At the SCAN+rVV10 level, trigonal Mg<sub>2</sub>HgZnS<sub>4</sub> [P3m1, No. 156] shows a volume of 22.3 Å³ per atom.
At the r2SCAN meta-GGA level, K2YBiS4 [P2/m] shows a volume of 26.6 Å³ per atom.
According to SevenNet-l3i5 (machine-learned potential), tetragonal PbHfO<sub>3</sub> [P4mm, No. 99] has a volume of 14.5 Å³ per atom. In the lab, PbHfO3 (Pbam) shows a volume of 14.12 Å³/atom (diffraction).
At the PET-OMat-S (machine-learned potential) level, orthorhombic Mg<sub>4</sub>SnTe<sub>5</sub> [Imm2, No. 44] shows a volume of 36.7 Å³ per atom.
At the DFT (PBEsol) level, tetragonal VFe<sub>2</sub> [I4/mmm, No. 139] (remark: doubtful) shows a volume of 11.4 Å³ per atom.
According to rev-vdW-DF2, monoclinic NbMo<sub>2</sub>PtSe<sub>8</sub> [P2/m, No. 10] has a volume of 21.1 Å³ per atom.
According to r2SCAN meta-GGA, hexagonal PdPtGe [P6<sub>3</sub>mc, No. 186] (+2.4% (0001) biaxial strain) has a volume of 16.2 Å³ per atom.
According to DFT (PBEsol), tetragonal CoCu<sub>4</sub>Al<sub>2</sub> [I4mm, No. 107] has a volume of 12.3 Å³ per atom.
According to DFT-LDA, orthorhombic CS<sub>2</sub> [Pnma, No. 62] has a volume of 22.2 Å³ per atom.
At the r2SCAN meta-GGA level, orthorhombic BaSrAgCuO<sub>4</sub> [Pmmm, No. 47] shows a volume of 15.0 Å³ per atom.
According to r2SCAN+D3(BJ), Bi4As2Se3 [P-3m1] (+0.75% uniaxial strain along [1-100]) has a volume of 28.0 Å³ per atom.
At the DFT (PBEsol) level, Mg4TeSeS10 [P-1] (P = 1 GPa) shows a volume of 20.3 Å³ per atom.